PBE predicts that MgO3Zn2 (P3m1) (under biaxial strain of -4.5% in the (10-10) plane) has a lattice constant c of 15.04 Å, a density of 4.771 g/cm³, a mean distance to the nearest neighbour of 1.972 Å, a shortest distance from Zn to its first shell of neighbours of 1.974 Å, a longest distance from Zn to its first shell of neighbours of 2.007 Å and a strain normal to the (10-10) plane of 4.770 %.
LDA predicts that Al3As3InP (Pm) (-2.4% [001] uniaxial strain, lateral dimensions fixed) has an electron effective mass of 0.27 electron masses.
HSE06@PBE gives Cl2NbS2 (C2/m) (-3.6% uniaxial strain parallel to [001]) a calculated smallest direct gap of 2.240 eV.
MACE-MPA-0 (machine-learned potential) gives As2Ga5NP2 (R3m) a bulk modulus of 75 GPa.
PET-MAD-S 1.6 (machine-learned potential) predicts that Al2PSb (R3m) has a formation energy of -0.40 eV per atom.
PBE+D3(BJ) gives SSe3SnV (P3m1) a density of states within about 0.2 eV of the Fermi level of 0.339 states/eV per atom, a spin polarisation near the Fermi level of 72.87 % and a largest spin moment on one atom of 1.199 μB.
MS2 gives T2-Ta5B2Si (I4/mcm) a density of states within about 0.4 eV of the Fermi level of 0.342 states/eV per atom.
WC predicts that Br2CsFPb (P4/mmm) has a calculated smallest direct gap of 1.521 eV.
PBEsol predicts that Al2PAs (Cm) has a volume of 21.7 Å³ per atom.
PBEsol gives ordered Hf0.5Zr0.5O2 (P-4m2) (under biaxial strain of +3% in the (100) plane) an energy relative to the unstrained cell of 15.93 meV/atom and a mean in-plane stress, positive in tension of 7.052 GPa.
As measured, MoS2Se2W (alloy, P63/mmc) has an optical gap of 1.74 eV (nanostructure, UV-Vis absorbance). GW (G0W0@PBE) predicts that MoS2Se2W (P-6m2) (+0.75% uniaxial strain parallel to [1-100]) (remark: doubtful) has a calculated band gap of 0.93 eV.
SevenNet-l3i5 (machine-learned potential) predicts that an ultrathin sheet of PbS2Se2Sn3 (isotropic in-plane strain of +0.75%) has an energy relative to the unstrained cell of 0.680 meV/atom and a mean in-plane stress, positive in tension of 0.308 N/m.
PBEsol predicts that Si3C2Ge (I-4m2) has a lattice constant a of 3.255 Å, a lattice constant c of 14.84 Å, a density of 3.820 g/cm³ and a mean distance to the nearest neighbour of 1.987 Å.
optB88-vdW predicts that ReS5Se3W3 (P3m1) has a density of states within about 0.4 eV of the Fermi level of 0.236 states/eV per atom and a largest spin moment on one atom of 0.001 μB.
PET-OMAD-S (machine-learned potential) gives GaIn2P3 (Cm) (under biaxial strain of -1% in the (001) plane) an energy relative to the unstrained cell of 2.126 meV/atom and a mean in-plane stress, positive in tension of -1.455 GPa.
PBE+U predicts that CrF5Mn (C2/c) has a magnetic moment of 1.14 μB per atom.
HSE06 predicts that a sheet of HfS2 (+2.25% biaxial strain in its plane) has an ionization energy of 7.08 eV.
LDA gives AlIn4P2Sb3 (R3m) (under biaxial strain of +2.25% in the (0001) plane) a calculated band gap of 0.00 eV.
optB86b-vdW gives Al5Cu (P-3m1) (-3% uniaxial strain parallel to [0001]) a volume of 15.5 Å³ per atom.
LDA predicts that Mo3TaCo12 (R-3m) has a density of states within about 0.4 eV of the Fermi level of 0.910 states/eV per atom.
PBE predicts that a sheet of La2OSe2 has an ionization energy of 4.70 eV.
MACE-MPA-0 (machine-learned potential) gives Sr2ZrSnO6 (P4/m) a shear modulus (Hill average) of 83.43 GPa, a Young's modulus (Hill average) of 208.8 GPa, an elastic constant C11 of 225.1 GPa, an elastic constant C12 of 88.50 GPa, an elastic constant C13 of 86.89 GPa and an elastic constant C33 of 292.8 GPa.
PBEsol gives C3Ga5N (P63mc) a density of 6.071 g/cm³, a mean distance to the nearest neighbour of 1.968 Å, a lattice constant a of 3.330 Å, a lattice constant c of 22.71 Å and a mean distance from the Ga site to its first shell of neighbours of 2.005 Å.
GFN1-xTB (tight binding) gives Sn4GeSi7 (Pm) a shear modulus (Hill average) of 25.80 GPa and a Young's modulus (Hill average) of 69.25 GPa.